Formula & Space group & System & Method & Remark & Result & measured \\
\hline
Ga3 N2 Y7 & P2/m & Cd substituting for Ga (16-fold site), sublattice concentration 1/6 & PBEsol & - & substitution energy 0.45 eV & - \\
Ag2 Mg1 Sn1 & P4/mmm & Al substituting for Sn, sublattice concentration 1/8 & HSE12s & - & density of states within about 0.4 eV of the Fermi level 0.261 states/eV per atom & - \\
Al2 O6 Pb1 Zr1 & P-3m1 & - & r²SCAN-L & - & mean electron effective mass 1.53 electron masses & - \\
Ru1 Ti3 Zn2(101) & P4/mmm & 8.8 Å thick film & WC & - & calculated band gap 0.00 eV & - \\
Al7 As6 In1 P2 & Pm & neutral interstitial As, periodic cell with 32 atoms & LDA & - & calculated widest gap near the Fermi level 0.219 eV; calculated gap between filled and empty levels 0.000 eV & - \\
Ge1 Hf2 Mn3 & P6_3/mmc & - & HISS & - & calculated band gap 0.00 eV & - \\
Bi2 In3 Sb1 Te9 & Cm & two-dimensional structure, 1-layer & rVV10 & - & cleavage energy 0.42 J/m² & - \\
Ir2 Pd1 Sc4 Zn1 & R-3m & neutral Zn vacancy defect, 32-site supercell, all Δμ = 0 relative to the elemental phases & HSE06 & doubtful: it includes the strain energy of another functional's geometry & formation energy 0.53 eV & - \\
delafossite ScCuO2 & R-3m & Ag substituting for Cu, sublattice concentration 1/7 & r2SCAN & - & calculated widest gap near the Fermi level 2.528 eV; calculated gap between filled and empty levels 2.528 eV & undoped ScCuO2 (3-layer polytype, R-3m): optical gap = 3.88 eV (powder, UV-vis absorption spectra) \\
Fe1 Nb2 S6 & Cm & - & BEEF-vdW & doubtful & mean electron effective mass 0.69 electron masses & - \\
InCdTiCl6 & P312 & neutral Cl vacancy, 27-atom cell, from the pure elements & PET-OMat-S (machine-learned potential) & - & formation energy 2.81 eV & - \\
C4 Mo2 Nb1 Ti1(010) & C2/m & 4.6 Å thick film & HSE06 & - & calculated band gap 0.00 eV & - \\
Pb2Sn2SeTe3 & R3m & - & PET-OMat-S (machine-learned potential) & - & shear modulus (Hill average) 11.04 GPa; Young's modulus (Hill average) 29.32 GPa; elastic constant C11 55.67 GPa; elastic constant C12 20.97 GPa; elastic constant C13 21.61 GPa; elastic constant C33 29.56 GPa & - \\
La3Co2Ge4 & C2/m & As substituting for Ge (3-fold site), 1 in 12 & PBEsol & - & density of states within about 0.4 eV of the Fermi level 0.666 states/eV per atom & - \\
Ge1 Ru2 Si1(001) & P2_1 & 14.3 Å thick film & LDA & doubtful: it includes the strain energy of another functional's geometry & surface energy 2.61 J/m² & - \\
tetragonal SrTiO3 & I4/mcm & Ir substituting for Sr, sublattice concentration 1/8 & HSE06 & - & calculated widest gap near the Fermi level 2.425 eV; calculated gap between filled and empty levels 2.425 eV; net spin moment of the cell 3 μB; largest spin moment on one atom 2.222 μB & undoped SrTiO3 (perovskite, I4/mcm): band gap = 3.22 eV (single crystal, 8 K, photoluminescence) \\
Ti5Au2Al & I4/mmm & neutral Au vacancy, 32-atom cell, from the pure elements & MACE-MPA-0 (machine-learned potential) & - & formation energy 1.96 eV & - \\
Co1 Ir2 Sc3 Sn3 & P-62m & neutral Sn-on-Ir antisite defect, 27-site supercell, all Δμ = 0 relative to the elemental phases & rev-vdW-DF2 & doubtful: it includes the strain energy of another functional's geometry & formation energy 1.20 eV & - \\
Bi1 O6 Ru2 Sc1 & R3 & neutral interstitial O, 30-site supercell, all Δμ = 0 relative to the elemental phases & LDA & doubtful: it includes the strain energy of another functional's geometry & formation energy -1.40 eV & - \\
RuCu4Al10 & I4/mmm & - & HSE06 & - & density of states within about 0.4 eV of the Fermi level 0.306 states/eV per atom & - \\
TeO3 & R-3c & Ru substituting for Te, 1 in 8 & mBJ & - & net spin moment of the cell 2 μB; largest spin moment on one atom 1.256 μB & - \\
Ba4 Bi2 S1(010) & C2/m & 9.6 Å thick film & r2SCAN & - & electron affinity 1.83 eV & - \\
Rh6CoPt2 & C2/m & (100) surface, 10.8 Å film & r2SCAN & - & surface energy 2.60 J/m² & - \\
Ge2 Lu2 O7 & C2/m & neutral Ge vacancy defect, 33-site supercell, all Δμ = 0 relative to the elemental phases & MACE-MPA-0+D3(BJ) (machine-learned potential) & - & formation energy 11.93 eV & - \\
Br4 Fe1 Tl1(001) & Pnna & 15.2 Å thick film & HSE06 & not the ground state & surface energy 0.02 J/m² & - \\
Ti2 V11 & R-3m & neutral Ti vacancy defect, supercell of 52 atoms, under vanadium-rich conditions & r2SCAN & - & formation energy 3.99 eV & - \\
Al3 As3 Ga1 Sb1 & Pmm2 & neutral F interstitial, 32-site supercell, all Δμ = 0 relative to the elemental phases & PBEsol & - & formation energy -2.91 eV & - \\
Ga3 Ni4 Si1 Y2 & P-4m2 & - & r2SCAN & - & lattice constant a 3.990 Å; lattice constant c 9.837 Å & - \\
Au5 Ru4 & I4/mmm & - & PBEsol+DMFT & - & largest lasting moment of a d shell in the paramagnet 0.324 μB; largest instantaneous moment of a d shell 1.621 μB; mass enhancement of the quasiparticles 1.315 & - \\
Ge2AlTaO6 & - & sheet & TASK & - & ionization potential 6.30 eV & - \\
ThSi2-type YSi2 & - & In substituting for Y, sublattice concentration 1/10 & LDA & - & density of states within about 0.4 eV of the Fermi level 0.446 states/eV per atom & - \\
In5 Sr1(11-20) & P6/mmm & 10.3 Å thick film & HISS & - & calculated band gap 0.00 eV & - \\